First-principles data

Q: What does vdW-DF-cx give for C6H23N3NiO7S (space group P-1)?
A: The maximum site-projected spin moment is 1.552 μ_B.

Task: estimate the PBE0 result for PuNa3O4 (space group Fmmm) (+3.6% biaxial strain in the (001) plane).
Answer: maximum site-projected spin moment 2.750 μ_B, energy difference ΔE with respect to the unstrained lattice 13.67 meV/atom and average in-plane stress (σxx + σyy)/2 (tensile > 0) 4.431 GPa

Task: estimate the HISS result for Nb2FeSe6 (space group C2/m).
Answer: maximum site-projected spin moment 3.316 μ_B

Task: estimate the HSE12 result for RuLuBa2O6 (space group Fm-3m) (started as P-1) (remark: not the ground state).
Answer: maximum site-projected spin moment 2.194 μ_B
Measurements on it find an ordered moment of 2.06 μB (powder, for Ru, neutron diffraction).

Task: estimate the HSE06 result for ReU3O12 (space group Im-3m) (+2.25% biaxial strain in the (110) plane, other dimensions held).
Answer: maximum site-projected spin moment 0.264 μ_B

Task: estimate the rev-vdW-DF2 result for VBr2I (space group Ama2) (spins up-up-down-down).
Answer: maximum site-projected spin moment 1.789 μ_B, ΔE vs. the state converged from a ferromagnetic initial guess 16.96 meV per V atom and DOS within ~0.4 eV of EF 0.718 states/eV per atom

Q: What does PBEsol+SOC give for CoPbF4 (space group C2/m)?
A: The maximum site-projected spin moment is 2.663 μ_B and the largest orbital moment magnitude on any atom is 0.248 μ_B.

Task: estimate the r²SCAN result for TiVO4 (space group Pmc21).
Answer: maximum site-projected spin moment 0.842 μ_B

Q: What does HSEsol give for europium diselenide (EuSe2) (space group P4/nmm)?
A: The maximum site-projected spin moment is 6.476 μ_B.

Task: estimate the PBEsol result for Sn3U (space group P4/mmm) (+4.5% biaxial strain in the (110) plane) (remark: doubtful: the result may have an error that comes from the set-up or the analysis).
Answer: maximum site-projected spin moment 2.029 μ_B

Q: What does PBEsol give for Al10WTi (space group P312) (+1.5% biaxial strain in the (0001) plane, other dimensions held) (remark: doubtful)?
A: The maximum site-projected spin moment is 0.303 μ_B.

Task: estimate the WC result for MgMnF6 (space group P312).
Answer: maximum site-projected spin moment 2.663 μ_B